| Compound | Symmetry | System | Theory | Remark | Mean atomic volume [Å^3/atom] | measured |
|---|---|---|---|---|---|---|
| Ga2BiSbSe8 | Cmmm | - | r²SCAN | - | 26.5 | - |
| orthorhombic Cu4Al | Cmmm | - | HSE | - | 14.2 | - |
| rhombohedral Li3AgCl4 | R3m | - | BLYP | - | 24.5 | - |
| tetragonal Ta5W | P4/mmm | - | r2SCAN+rVV10 | - | 17.5 | - |
| trigonal SnSi3CGe3 | P3m1 | - | HSE | - | 19.9 | - |
| hexagonal ordered LaCl1.5I1.5 | P-6 | - | r²SCAN | - | 32.6 | - |
| hexagonal CaZnSn | P63/mmc | - | HSEsol | - | 24.5 | CaZnSn (P63mc): volume 23.86 Å³/atom (diffraction) |
| tetragonal Ba3Mg2Zn | P4/mmm | - | HISS+SOC | - | 39.7 | - |
| tetragonal dichromium boride | - | - | rMS-RPBEl | - | 9.2 | volume 9.67 Å³/atom (diffraction) |
| orthorhombic HfGaZn | Imma | - | r²SCAN | - | 16.3 | - |
| 6H-zinc sulfide | P63mc | at 4.5 GPa | MACE-MPA-0 (machine-learned potential) | - | 19.1 | ZnS (4-layer polytype, P63mc) at ambient pressure: volume 19.81 Å³/atom (diffraction) |
| tetragonal BaPdGe3 | I4mm | [110] axis strained uniaxially by -3% | MS0 | - | 21.2 | - |
| tetragonal CrSnGe | I4mm | - | GGA-PBEsol | doubtful: it relaxed to a cell whose proportions differ from the given one's by over 8% | 16.0 | - |
| tetragonal AuNi2Zn | I-4m2 | - | MACE-MPA-0 (machine-learned potential) | - | 13.3 | - |
| antifluorite dimagnesium carbide | - | +1.5% biaxial strain parallel to (110) | LDA | - | 13.1 | - |
| solid hydrogen peroxide (HO) | - | at 4 GPa | rVV10 | - | 6.8 | HO (P41212) at ambient pressure: volume 8.24 Å³/atom (diffraction) |
| cubic Rb2LiScF6 | Fm-3m | - | HSE | - | 14.7 | - |
| tetragonal Mg5PdIn | P4/mmm | - | r²SCAN | - | 21.0 | - |
| monoclinic TaVSi2 | P2/m | - | r²SCAN | - | 14.2 | - |
| orthorhombic silver iodide | Cmme | - | HSE06+D3(BJ) | - | 32.9 | AgI (P6mm): volume 34.45 Å³/atom (diffraction) |
| hexagonal TaIrNi | P63/mmc | - | HSE | - | 13.8 | - |
| In3GaAlP5 | R3m | - | vdW-DF3-opt2 | - | 23.7 | - |
| wurtz-kesterite copper zinc silicon sulfide | - | +2.4% biaxial strain parallel to (100) | GGA-PBEsol | - | 18.0 | unstrained Cu2ZnSiS4 (Pmn21): volume 18.26 Å³/atom (296 K, diffraction) |
| tetragonal Ti2TaRh | P4/mmm | - | HSE | - | 15.9 | - |